Calculations on B2Nb3Ni7 [R-3m, rhombohedral] with DFT-r2SCAN yield a ρ of 8.61 g/cm³, an energy relative to competing phases of 130 meV per atom, an atomization energy per atom of 5.64 eV atom⁻¹ and a Fermi-level density of states of 0.71 per eV per atom.
With DFT-r2SCAN, we obtain for As3Ni4P5 [R3, rhombohedral] a discrepancy between the Ni d states below EF and those of Cu of 0.10 eV.
With r2SCAN+U, we obtain for CoMnO2 [Fd-3m, cubic] a maximum altermagnetic splitting ΔE_max of 0.22 eV, an average altermagnetic (AM) splitting of opposite-spin bands of 0.034 eV and an energy of the lowest non-altermagnetic order relative to the lowest altermagnetic order of 18.0 meV per magnetic atom.
With DFT-PBE, we obtain for Al2GdSi2 [P-3m1, trigonal] a largest atomic magnetic moment of 6.94 μ_B, a μ_0M_s of 0.80 T, a magnitude of the spin polarisation P at the Fermi energy of 18 % and a lowest energy among non-FM spin configurations, referenced to FM of 3 meV per magnetic atom.
Calculations on Rh2Sm2Sn [P4/mbm, tetragonal] with DFT-r2SCAN (remark: 4f moments left out) yield a magnetic moment of 0.00 μB per atom.
When Tb(OH)3 (P63/m) is measured, the saturation moment per atom is 1.286 μB (single crystal, along c, saturation magnetization in fields up to 14 kG). Calculations on hexagonal terbium hydroxide [P63/m, hexagonal] with DFT-r2SCAN (remark: 4f moments left out) yield a magnetic moment of 0.00 μB per atom.
Calculations on Fe2La2N5 [P4/mmm, tetragonal] with DFT-r2SCAN yield a ρ of 6.85 g/cm³, an atomization energy per atom of 5.18 eV atom⁻¹ and a Fermi-level density of states of 0.43 per eV per atom.
Calculations on Nb4O5 [Cmmm] with DFT-PBE yield a bulk modulus B of 213 GPa.
With DFT-r2SCAN, we obtain for Ag2BaS2 [P-3m1, trigonal] a magnetic moment of 0.00 μB per atom.
With DFT-PBE, we obtain for Os3W [P63/mmc, hexagonal] a magnetic moment of 0.00 μB per atom.
With DFT-PBE, we obtain for palladium(III) oxide (Pd2O3) [R-3c, rhombohedral] a bulk modulus B of 179 GPa.
With r2SCAN+rVV10, we obtain for ClMnNZn [P3m1, trigonal] a largest atomic magnetic moment of 3.61 μ_B, a μ_0M_s of 0.00 T, a magnitude of the spin polarisation P at the Fermi energy of 10 % and a lowest energy among non-FM spin configurations, referenced to FM of -422 meV per magnetic atom.
Calculations on Ca3Li3P2Sb [P-62m, hexagonal] with DFT-PBE yield a magnetic moment of 0.00 μB per atom.
Calculations on KFe2S3 [Cmcm] with DFT-PBE yield a ΔEf of -0.76 eV atom⁻¹.
In the lab, LuOBr (P4/nmm) shows a volume of 19.73 Å³/atom (293 K, diffraction). With optB86b-vdW, we obtain for lutetium oxybromide (LuOBr) [P4/nmm, tetragonal] a volume of 19.6 Å³ per atom.
With DFT-r2SCAN, we obtain for Mo2RuSb7 [I4/mmm, tetragonal] a magnetic moment of 0.00 μB per atom.
With DFT-r2SCAN, we obtain for Fe2Se4Sr [I422, tetragonal] a largest atomic magnetic moment of 3.37 μ_B, a μ_0M_s of 0.00 T and a lowest energy among non-FM spin configurations, referenced to FM of -529 meV per magnetic atom.
Experimentally, Rb2BeF4 (Pnma) has a volume of 16.21 Å³/atom (diffraction). Calculations on rubidium tetrafluoroberyllate (Rb2BeF4) [Pnma, orthorhombic] with PBE0 yield a volume of 16.9 Å³ per atom.
Calculations on F6PtTl2 [P-3m1, trigonal] with DFT-r2SCAN yield a ΔEf of -1.86 eV atom⁻¹.
With DFT-r2SCAN, we obtain for Co3OsZr2 [R-3m, rhombohedral] a ρ of 10.30 g/cm³, an energy relative to competing phases of 59 meV per atom, an atomization energy per atom of 5.91 eV atom⁻¹ and a Fermi-level density of states of 0.83 per eV per atom.
Calculations on AuNa3O2 [Fmmm, orthorhombic] with DD-r2SCANH with spin-orbit coupling yield a DD-r²SCANH Eg(min. direct) − Eg(fundamental) of 0.22 eV.
With DFT-r2SCAN, we obtain for MgP2 [Pa-3, cubic] a calculated VBM–CBM gap of 0.00 eV.
With r2SCAN+rVV10, we obtain for NaPtRbSe2 [Cmc21, orthorhombic] a calculated VBM–CBM gap of 1.30 eV.
With r2SCAN+U, we obtain for Mn5O9 [P2/m, monoclinic] a magnetic moment of 0.00 μB per atom.
Calculations on EuSb2O4Cl [P4/mmm] with r2SCAN+rVV10 yield a ΔEf of -2.06 eV atom⁻¹.
As measured, Rh2CoSn (I4/mmm) has a saturation moment per atom of 0.61 μB. Calculations on Rh2CoSn [Fm-3m] with DFT-PBE yield a magnetic moment of 0.60 μB per atom.
With DFT-r2SCAN, we obtain for VMo2N3 [P-62m] a ΔEf of -0.74 eV atom⁻¹.
Calculations on perovskite F3NaV with DFT-PBE yield a volume of 12.7 Å³ per atom.
Calculations on I6Nb2Zr [P-1, triclinic] with r2SCAN+D4 yield a magnetic moment of 0.00 μB per atom.
Calculations on GeMg2Pt [P63/mmc, hexagonal] with r2SCAN+rVV10 yield a ΔEf of -0.38 eV atom⁻¹.
With DFT-PBE, we obtain for Sm3Tl5 [Cmcm, orthorhombic] a ρ of 10.80 g/cm³, an energy relative to competing phases of -24 meV per atom and a Fermi-level density of states of 0.58 per eV per atom.
With DFT-r2SCAN, we obtain for LiLuO2 [R-3m, rhombohedral] a high-frequency dielectric constant ε∞ (r2SCAN) of 3.69.